{"compound": "K4SiO4", "space_group": "P42/nmc, No. 137", "method": "r2SCAN", "calculated least direct gap [eV]": 4.23}
{"compound": "wurtzite CuI", "space_group": "P63mc", "method": "HSE06", "calculated least direct gap [eV]": 2.76, "experiment": "CuI (sphalerite, F-43m): band gap 3.06 eV (298 K)"}
{"compound": "chalcopyrite-type LiPN2", "method": "HSE06", "calculated least direct gap [eV]": 6.04}
{"compound": "Zn2Tl2O3", "space_group": "R32, No. 155", "method": "HSE06", "calculated least direct gap [eV]": 2.47}
{"compound": "Ac2ZnO4", "space_group": "Cmce, No. 64", "method": "r2SCAN", "calculated least direct gap [eV]": 1.65}
{"compound": "cristobalite-type BAsO4", "method": "HSE06", "calculated least direct gap [eV]": 7.30}
{"compound": "zircon-type HfSiO4", "method": "HSE06", "calculated least direct gap [eV]": 7.66}
{"compound": "TlNaCs2F6", "space_group": "Fm-3m, No. 225", "method": "HSE06", "calculated least direct gap [eV]": 5.52}
{"compound": "K2ZrO3", "space_group": "P63/mcm", "method": "r2SCAN", "calculated least direct gap [eV]": 4.84}
{"compound": "SnPbS2", "space_group": "Pmc21, No. 26", "method": "HSE06", "calculated least direct gap [eV]": 1.58}
{"compound": "VBiPbO5", "space_group": "C2/m, No. 12", "method": "r2SCAN", "calculated least direct gap [eV]": 3.07}
{"compound": "CsOH", "space_group": "Pnma, No. 62", "method": "PBE0", "calculated least direct gap [eV]": 5.65, "density [g/cm³]": 3.95}
{"compound": "Y2O5Se", "space_group": "P21/m, No. 11", "method": "HSE06", "calculated least direct gap [eV]": 5.72}
{"compound": "cubic SrCsBr3", "space_group": "Pm-3m, No. 221", "method": "HSE06", "calculated least direct gap [eV]": 5.66}
{"compound": "CrSrO4", "space_group": "I41/a, No. 88", "method": "HSE06", "calculated least direct gap [eV]": 3.92}
{"compound": "EuO2H", "space_group": "P21/m, No. 11", "method": "r2SCAN", "calculated least direct gap [eV]": 0.25}
{"compound": "PbCs2F6", "space_group": "P-3m1, No. 164", "method": "HSE06", "calculated least direct gap [eV]": 5.80}
{"compound": "ZrRb2O3", "space_group": "Cmcm, No. 63", "method": "r2SCAN", "calculated least direct gap [eV]": 1.62}
{"compound": "CrBaO4", "space_group": "I-42m, No. 121", "method": "HSE06", "calculated least direct gap [eV]": 3.94, "experiment": "CrBaO4 (Pnma): band gap 2.63 eV"}
{"compound": "CaCs2Br4", "space_group": "I4/mmm, No. 139", "method": "r2SCAN+rVV10", "calculated least direct gap [eV]": 5.11}
{"compound": "BiYO2Cl2", "space_group": "P4/nmm, No. 129", "method": "HSE06", "calculated least direct gap [eV]": 4.62}
{"compound": "Tl2AgI3", "space_group": "R-3", "method": "HSE06", "calculated least direct gap [eV]": 3.29}
{"compound": "IrPTe", "space_group": "Pbca, No. 61", "method": "HSE06+D3", "calculated least direct gap [eV]": 1.79, "density [g/cm³]": 10.76, "energy above competing phases [meV/atom]": -59}
{"compound": "BaSeS", "space_group": "P-1, No. 2", "method": "HSE06", "calculated least direct gap [eV]": 1.99}
{"compound": "CuDyBaTe3", "space_group": "Cmcm, No. 63", "method": "HSE06", "remark": "4f levels left out", "calculated least direct gap [eV]": 1.44}
{"compound": "BiCuK6O2", "space_group": "Cmmm, No. 65", "method": "HSE06", "calculated least direct gap [eV]": 1.24}
{"compound": "RbGeCl3", "space_group": "R3c, No. 161", "method": "r2SCAN+rVV10", "calculated least direct gap [eV]": 3.38, "experiment": "RbGeCl3 (P21/m): optical gap 3.9 eV (powder, UV-visible absorption edge)"}
{"compound": "GaOCl", "space_group": "Pmmn", "method": "HSE06", "calculated least direct gap [eV]": 5.55}
{"compound": "NiNa3H5", "space_group": "Cmcm, No. 63", "method": "r2SCAN", "calculated least direct gap [eV]": 1.04}
{"compound": "VGaO4", "space_group": "Cmcm, No. 63", "method": "HSE06", "calculated least direct gap [eV]": 4.85}
{"compound": "CdK2GeO4", "space_group": "I-4, No. 82", "method": "HSE06", "calculated least direct gap [eV]": 4.05}
{"compound": "ordered Ba0.5Ca0.5Te", "space_group": "R-3m, No. 166", "method": "HSE06", "calculated least direct gap [eV]": 2.94}